According to PBEsol, SiGe (Cm) has a computed direct band gap of 0.897 eV.

At the PBE0 level, the (11-20) face of 4H-zinc(II) sulfide (P63mc) (7.6 Å thick) shows a computed direct band gap of 4.589 eV. In experiments on bulk ZnS (4H, P63mc), the band gap is 3.85 eV.

At the HSE06@PBE level, the (11-20) face of wurtzite cadmium(II) sulfide (P63mc) (6.2 Å thick) shows a computed direct band gap of 2.917 eV. Measurements on bulk CdS (P63mc) find a band gap of 2.42 eV (bulk).

According to HSE06, the (110) face of Pb2SSe (P4mm) (9.2 Å thick) has a computed direct band gap of 1.344 eV. Experiment gives bulk PbS0.5Se0.5 (alloy, Fm-3m) a band gap of 0.33 eV (300 K).

According to HSE06+D3(BJ), the (110) face of zinc-blende cadmium monoxide (5.4 Å thick) has a computed direct band gap of 1.919 eV. Measurements on CdO (Fm-3m) find a smallest direct gap of 2.22 eV (polycrystal, optical, degenerate n-type, annealed at 800 C, Burstein-shifted, photocurrent spectroscopy).

According to PBEsol+D3(BJ), the (0001) face of α-quartz silicon(IV) oxide (P3221) (7.3 Å thick) has a computed direct band gap of 3.837 eV. As measured, bulk SiO2 (P42/mnm) has an optical gap of 8.75 eV (single crystal, 290 K, optical absorption threshold).

At the rev-vdW-DF2 level, a sheet of orthorhombic germanium(II) sulfide (Pnma) (N = 2 layers) shows a computed direct band gap of 1.430 eV. As measured, bulk GeS (Pnma) has a smallest direct gap of 1.7 eV (single crystal, 20 K, photoreflectance).

According to HSE06@PBE, a (001) film of GaN (gallium mononitride) (with a thickness of about 8 Å) has a computed direct band gap of 2.900 eV.